DFT results

| compound | symmetry | method | remark | result | measured |
|---|---|---|---|---|---|
| TiNb2 | Fd-3m | HSE06 | - | density of states within about 0.2 eV of the Fermi level 1.725 states/eV per atom | - |
| rhombohedral BaBi$_2$Te$_4$ | R-3m | vdW-DF3-opt1 | - | hole mass (harmonic mean over directions) 0.224 m_e | - |
| trigonal HfS$_2$Se$_2$Ti | P-3m1 | optB88-vdW | - | density of states within about 0.4 eV of the Fermi level 0.334 states/eV per atom | - |
| tetragonal Al$_3$Ru$_2$Ti | P4/mmm | OFR2 | - | formation energy -0.57 eV/atom | - |
| Al2B | P-3m1 | HISS | - | theoretical band gap 0.00 eV | - |
| Y2C electride | R-3m | WC | - | density of states within about 0.4 eV of the Fermi level 0.825 states/eV per atom | - |
| monoclinic Ba$_2$Se$_5$Si | Cm | SevenNet-l3i5 (machine-learned potential) | - | volume 31.7 Å³/atom | - |
| orthorhombic CuGeLaY | Amm2 | PET-MAD-S 1.6 (machine-learned potential) | - | volume 24.6 Å³/atom | - |
| Mg3ZnS3Te | R3m | PET-MAD-S 1.6 (machine-learned potential) | without LO-TO splitting | highest zone-center phonon 335 cm-1 | - |
| kesterite CZGSe | - | PBEsol | - | theoretical band gap 0.00 eV | band gap 1.38 eV (powder, diffuse reflectance) |
| SnCdLi2SeSTe2 | Cm | PBEsol | - | shear modulus (Hill average) 12.12 GPa; Young's modulus (Hill average) 32.17 GPa; Poisson's ratio (Hill average) 0.327; longitudinal speed of sound in a polycrystal 3.200 km/s; transverse speed of sound in a polycrystal 1.621 km/s | - |
| tetragonal Ge$_4$Ni$_2$VZr | P4mm | PBEsol | - | formation energy -0.46 eV/atom | - |
| cubic GaNiPdTi | F-43m | r2SCAN+rVV10 | - | volume 13.6 Å³/atom | - |
| rhombohedral AlS$_6$ScZn$_3$ | R3m | r2SCAN+D3(BJ) | - | lowest optical phonon at the zone centre (negative if imaginary) 39.54 cm⁻¹ | - |
| trigonal HgTe$_4$Zn$_3$ | P3m1 | PET-OMAD-S (machine-learned potential) | - | lowest optical phonon at the zone centre (negative if imaginary) 21.60 cm⁻¹ | - |
| Al | Fm-3m | rSCAN | - | density of states within about 0.2 eV of the Fermi level 0.350 states/eV per atom; mean Fermi velocity 15.36 10⁵ m/s; Drude plasma energy (mean over directions) 12.36 eV; resistivity times mean free path, ρλ (mean over directions) 5.309 10⁻¹⁶ Ω m² | plasma energy 14.8 eV, product of resistivity and mean free path 7.6 10⁻¹⁶ Ω m² (single crystal, by Fuchs' model, residual resistivity against thickness) |